crystal & symmetry & case & functional & remark & result & experiment \\
\hline
LiPdH & P4/mmm, No. 123 & - & r2SCAN with the coupling to phonons & - & linear specific heat coefficient at the r2SCAN level 1.38 mJ/(mol K²) & - \\
RbCd(NO2)3 & C2, No. 5 & - & r2SCAN & - & calculated band gap Eg 2.64 eV & - \\
aluminum arsenate (AlAsO4) & Cmmm, No. 65 & - & r2SCAN & - & m*_DOS,e 0.35 m0; lightest principal electron mass 0.28 m0; electron effective mass in the heaviest direction 0.55 m0; energy separation to the next conduction band at the CBM 3.63 eV; hole DOS mass 1.35 m0; lowest hole effective mass in any crystal direction 1.05 m0 & - \\
calcium thiocyanate (Ca(SCN)2) & P-4m2, No. 115 & - & r2SCAN & - & calculated band gap Eg 3.59 eV & - \\
Tb2Pd2In & Immm, No. 71 & - & r2SCAN & 4f moments left out & net magnetic moment μ 0.00 Bohr magnetons per atom & Tb2Pd2In (P4/mbm): saturation moment per atom 3.82 μB (in a saturating field, 2 K, magnetisation up to 14 T along the easy c axis) \\
KNa2MgP & P4/nmm, No. 129 & - & r2SCAN & - & calculated density 1.54 g/cm³; energy above the lowest-energy combination of other phases 39 meV per atom; E_coh 2.07 eV/atom; Fermi-level density of states 0.18 per eV per atom & - \\
Zr5Al3 & P6_3/mcm, No. 193 & - & r2SCAN & - & width of the photon-energy interval showing hyperbolic behaviour 0.00 eV; C* (CIE L*C*h) 10; L* colour parameter 82; color coordinate a* -2; b* 10; minimum plasma frequency over polarization directions 2.10 eV & - \\
DyPt3Ga2 & P6_3/mmc, No. 194 & - & r2SCAN & - & calculated density 14.39 g/cm³; energy above the lowest-energy combination of other phases -22 meV per atom; Fermi-level density of states 0.32 per eV per atom & - \\
Bi3O2SCl3 & Pm, No. 6 & - & r2SCAN+rVV10 & - & calculated density 6.88 g/cm³; E_coh 3.49 eV/atom & - \\
YCo3Ge2 & P6/mmm, No. 191 & - & r2SCAN, from the Fermi surface & - & average plasma frequency ωp 4.18 eV & - \\
LiGaAs2O7 & C2, No. 5 & - & HSE06 & - & calculated minimum direct energy gap 5.17 eV; calculated density 4.50 g/cm³; energy above the lowest-energy combination of other phases 12 meV per atom & LiGaAs2O7 (monoclinic): density 4.543 g/cm³ (X-ray density from lattice parameters) \\
LiPO3 & Cc & - & r2SCAN+rVV10 & without LO-TO splitting & highest optical phonon frequency at Γ 1269 cm-1 & - \\
Tl4Ta2S11 & P-1, No. 2 & - & HSE06 & - & calculated minimum direct energy gap 2.19 eV & - \\
PtAuInSn & P3m1, No. 156 & - & r2SCAN & - & ΔHf -0.42 eV/atom & - \\
Hg3SO4 & P2_1/m, No. 11 & - & r2SCAN+rVV10 & - & net magnetic moment μ 0.00 Bohr magnetons per atom & - \\
Ba2(NO3)(OH)3 & P-62m & - & r2SCAN & - & calculated density 4.05 g/cm³; energy above the lowest-energy combination of other phases -10 meV per atom; E_coh 4.41 eV/atom & - \\
Ca2InNbO6 & P21/c & - & DD-r2SCANH with spin-orbit coupling & - & excess of the smallest direct bandgap over the fundamental bandgap at the DD-r2SCANH level 0.21 eV & - \\
ordered Cs0.2Li0.8Cl & Pmc2_1, No. 26 & - & r2SCAN & - & calculated band gap Eg 6.13 eV & - \\
LaAlNb2O8 & P-3m1 & - & r2SCAN & - & ΔHf -3.09 eV/atom & - \\
MgPtSi & Pnma, No. 62 & - & r2SCAN & - & calculated density 8.58 g/cm³; energy above the lowest-energy combination of other phases 5 meV per atom; E_coh 4.79 eV/atom; Fermi-level density of states 0.28 per eV per atom & - \\
Sm3GaN & Pm-3m, No. 221 & - & r2SCAN & - & calculated density 7.67 g/cm³; energy above the lowest-energy combination of other phases -32 meV per atom; Fermi-level density of states 0.34 per eV per atom & - \\
SrMg2In & Cmcm & - & r2SCAN, from the optical spectrum & - & ħω_p (Drude) 3.52 eV & - \\
stannite Cu2HgSnS4 & - & element: Cu & r2SCAN & - & r2SCAN ω_min over optical modes at Γ and cell-doubling modes 32 cm-1 & - \\
NaBa2TcH6 & Fm-3m, No. 225 & - & PBEsol & - & calculated minimum direct energy gap 1.17 eV & - \\
PdSeS & Cc, No. 9 & - & TASK & - & calculated band gap Eg 0.50 eV & PdSeS (PdS2 type): band gap 0.65 eV \\
NdAuSb & P6_3/mmc, No. 194 & - & r2SCAN & 4f moments left out & net magnetic moment μ 0.00 Bohr magnetons per atom & - \\
Ti2RhH2 & I4/mmm, No. 139 & - & r2SCAN & - & calculated density 6.57 g/cm³; E_coh 4.52 eV/atom; Fermi-level density of states 0.584 per eV per atom & - \\
Li2MgPb3 & P4/mmm, No. 123 & - & r2SCAN, from the optical spectrum & - & ħω_p (Drude) 8.78 eV & - \\
LiBe3GaS5 & P1, No. 1 & - & r2SCAN & - & calculated density 2.69 g/cm³; E_coh 4.23 eV/atom & - \\
CuIn2Se3Br & P1, No. 1 & - & r2SCAN with spin-orbit coupling & - & single-axis share of the spin texture at the conduction band minimum in r²SCAN 78 %; conduction-band-edge spin splitting calculated with r²SCAN 1 meV; fraction of the valence-band-edge spin texture along a single axis (r2SCAN) 89 %; VB-edge spin splitting Δv from r2SCAN 14 meV; r²SCAN conduction-band-edge Rashba constant 0.19 eV Å & - \\
Ti4CNF4 & P2/m, No. 10 & - & r2SCAN+rVV10, for the best-conducting or the mean polarisation & - & energy ħω_pl of the lowest plasma resonance (highest-conductivity or mean polarisation) 3.42 eV & - \\
CaSbS2I & C2/m, No. 12 & - & r2SCAN+rVV10 & without LO-TO splitting & highest optical phonon frequency at Γ 325 cm-1 & - \\